Computed values

- hexagonal Na₃Sb: optB88-vdW mean atomic volume 29.4 Å3/atom [experimental value: volume = 29.48 Å³/atom (diffraction)]
- monoclinic Ti₂TaCo₃ (space group Cm), -1.6% axial strain in the [001] direction: r²SCAN mean atomic volume 13.3 Å3/atom